First-principles data

CoTiO3 (space group R-3) / rigid-ion Morse (force field) / V/N: 10.6 A^3/atom [experiment: volume = 10.31 Å³/atom (diffraction)]
K2AgAuS2 (space group Amm2) / MACE-MPA-0 (machine-learned potential) (remark: doubtful: the result may have an error that comes from the set-up or the analysis) / bulk modulus: 4 GPa
RhNiCu2 (space group R-3m) / MS-B86bl (remark: doubtful: it includes the strain energy of another functional's geometry) / ΔHf: 0.08 eV atom⁻¹
BaNi2As2O8 (space group R-3), In substituting for Ni, 1 in 8 / DFT (r2SCAN) / cell parameter a: 4.994 angstrom / cell length c: 23.68 angstrom / mean distance between the dopant and its 6 nearest neighbours: 2.146 angstrom / volumetric strain based on volume per atom: 1.702 %
Y2Rh2In (space group C2/m), La at the Y position, substituted fraction x = 1/12 / AM05 / density of states within about 0.4 eV of the Fermi energy: 0.656 states/eV per atom
RuNi2Pt2Pd (space group I-4m2) / PET-OMat-S (machine-learned potential) / transverse elastic wave velocity in the polycrystal: 2.462 km/s / Debye characteristic temperature from elastic data: 343.0 K
BaPtAuAs2 (space group P4/nmm), neutral antisite Pt on the As sublattice (5-fold site), 30-atom host supercell / DFT (r2SCAN) / density of states within about 0.4 eV of the Fermi energy: 0.375 states/eV per atom
Zr3C (space group R-3m) / r²SCAN+D3(BJ)-ATM / density of states within about 0.2 eV of the Fermi energy: 0.963 states/eV per atom / average Fermi velocity: 2.821 10⁵ m/s
NaLiTiF6 (space group P312) / MS0 / ΔHf: -3.28 eV atom⁻¹
Cu6MnWSe8 (space group P-4m2), P at the Se position (next to 3 Cu and 1 Mn), substituted fraction x = 1/16 / hybrid DFT (HSE06) / theoretical highest occupied to lowest unoccupied eigenvalue gap: 0.150 eV / net magnetic moment of the simulation cell (spin only): 5 Bohr magnetons / maximum atom-resolved spin moment: 3.869 Bohr magnetons
Pd6AgBi (space group P4/mmm), neutral Ag self-interstitial, 32-atom host supercell / r²SCAN+SOC / density of states within about 0.4 eV of the Fermi energy: 0.640 states/eV per atom
tetragonal PbTiO3 (space group P4mm), Re substituting for Pb, 1 in 8 / optB88-vdW / net magnetic moment of the simulation cell (spin only): 2.999 Bohr magnetons / maximum atom-resolved spin moment: 2.029 Bohr magnetons
Sc3Ir2In3 (space group P-62m) / DFT (r2SCAN) / density of states within about 0.4 eV of the Fermi energy: 0.576 states/eV per atom
Mg2CdSe2Te (space group Cmc21) / PET-OMAD-S (machine-learned potential) (remark: without LO-TO splitting) / ω_max(Γ): 279 cm⁻¹
Pt2Cu3 (space group P42/m) / MEAM (force field) / bulk modulus: 174 GPa
Rb2MoO2S2(001) (space group C2/c), 8.4-Å-thick slab / hybrid DFT (HSE06) / theoretical minimum direct band gap: 3.549 eV
Mg2Mn2Te3Se (space group Fmm2) / hybrid DFT (HSE06) (remark: not the ground state) / net magnetization: 1.25 μ_B/atom
LiScSi2O6 clinopyroxene (space group C2/c), P at the O position (4-fold site), substituted fraction x = 1/24 / LMBJ (remark: doubtful) / theoretical largest eigenvalue gap in the neighborhood of the Fermi level: 2.979 eV
TlHgInBrCl5 (space group P1) / SevenNet-l3i5 (machine-learned potential) / G_Hill: 4.45 GPa / Young's modulus (Voigt–Reuss–Hill average): 11.80 GPa / ω_max(Γ) of the simulation cell: 254.2 cm⁻¹ / TlHgInCl6–TlHgInBr6 mixing energy (P312 endmembers as reference): -3.683 meV atom⁻¹ / Hill-averaged Poisson ratio: 0.325 / longitudinal wave speed cL in a polycrystal: 1.999 km/s
La8As3PS4 (space group R-3m), N substituting for S (site 2 of 2), 1 in 8 / DFT (PBEsol) / substitution energy: 2.52 eV
SnPo(110) (space group F-43m), 12.7-Å-thick slab / hybrid DFT (HSE06) / ionisation energy: 4.77 eV
ZrIr2Zn (space group Fm-3m) / PET-OMat-S (machine-learned potential) / ΔHf: -0.66 eV atom⁻¹
Ni2Cu4Al9 (space group P-3m1), Co at the Ni position, substituted fraction x = 1/6 / hybrid DFT (HSE06) / substitution energy: 0.52 eV
Pt3Ag5 (space group P4/mmm) / DFT (r2SCAN) / cell parameter a: 2.822 angstrom / cell length c: 16.48 angstrom / crystal density: 14.22 g/cm^3 / mean nearest-neighbour distance: 2.805 angstrom / shortest interatomic distance: 2.776 angstrom
CuAl2-type FeGe2, Cr at the Fe position, substituted fraction x = 1/8 / hybrid DFT (HSE06) / maximum atom-resolved spin moment: 3.173 Bohr magnetons
SrAg2BiF8 (space group P-1), neutral Ag self-interstitial, 36-atom simulation cell, with respect to the elemental phases / DFT (PBEsol) / energy of formation: 0.73 eV
Co2NiB(110) (space group I-4), 11.8-Å-thick slab / DFT (PBEsol) (remark: doubtful: the cells may differ in a second way, such as a distortion that only some of them made, so their differences needn't come from the stated change) / density of states within about 0.2 eV of the Fermi energy: 1.051 states/eV per atom / DOS spin polarization near EF: -51.01 %
C14 TaV2(10-10), 13.1-Å-thick slab / hybrid DFT (HSE06) (remark: doubtful: it includes the strain energy of another functional's geometry) / γ_surf: 3.02 J m⁻²
RbCrSe2(11-20) (space group R-3m), 3.8-Å-thick slab / PBEsol+DMFT / largest long-lived d-shell local moment in the paramagnetic state: 3.170 Bohr magnetons / maximum equal-time d-shell moment: 3.426 Bohr magnetons
Cd3SnSe4 (space group I-42m) / DFT (r2SCAN) / directionally averaged hole effective mass (harmonic mean): 0.770 m₀
Ti3Ir2In3 (space group P-62m) / hybrid DFT (HSE06) (remark: doubtful: it includes the strain energy of another functional's geometry) / ΔHf: -0.65 eV atom⁻¹
21R-SiC, Sn at the Si position (site 1 of 7), Sn doping level: 14.3% / hybrid DFT (HSE06) / theoretical largest eigenvalue gap in the neighborhood of the Fermi level: 1.525 eV / theoretical highest occupied to lowest unoccupied eigenvalue gap: 1.525 eV [experiment: undoped SiC (21R, R3m): band gap = 2.86 eV (4.2 K, indirect, exciton gap (exciton binding energy not added))]